Calculated properties

HSE06 run on Ca2Si5N8 (space group Cc) finished: computed band gap = 4.7 eV; vs experimental value: optical gap = 4.96 eV (roughly, at an unstated temperature, by diffuse reflection, on a powder)
HSE06 run on Ca7PdSn16O32 (space group Cm) finished: computed band gap = 1.9 eV
r²SCAN run on MgGa₂As₂ (space group R3̄m) finished: computed band gap = 0.0 eV
DD-r²SCANH with spin-orbit coupling run on ordered Cd₀.₅Zn₀.₅S (space group P4̄m2) finished: computed band gap = 3.1 eV
DD-r²SCANH with spin-orbit coupling run on zincblende Ge₀.₅Si₀.₅ (space group F4̄3m) finished: computed band gap = 1.0 eV; vs experimental value: Ge0.5Si0.5 (alloy, amorphous): optical gap = 1.45 eV (film, hydrogenated a-Si,Ge:H, about 50 at.% Ge, glow discharge, Tauc plot)
r²SCAN run on In₂₄As₇PO₅₆ (space group C2) finished: computed band gap = 1.5 eV
r²SCAN0 run on PdSi₇O₁₆ (space group C2) finished: computed band gap = 2.8 eV
HSE06 run on KScSe₂ (space group R3̄m) finished: computed band gap = 2.3 eV
HSE06 run on Hf₃SnO₈ (space group I4̄2m) finished: computed band gap = 5.5 eV
HSE06 run on BaSrMgTeO₆ (space group F4̄3m) finished: computed band gap = 4.3 eV
an optimally tuned hybrid with spin-orbit coupling run on Sr₃Sc₄O₉ (space group R3) finished: computed band gap = 5.9 eV
HSE06 run on Ni₁₆Sn₁₅GeO₄₈ (space group R3) finished: computed band gap = 3.5 eV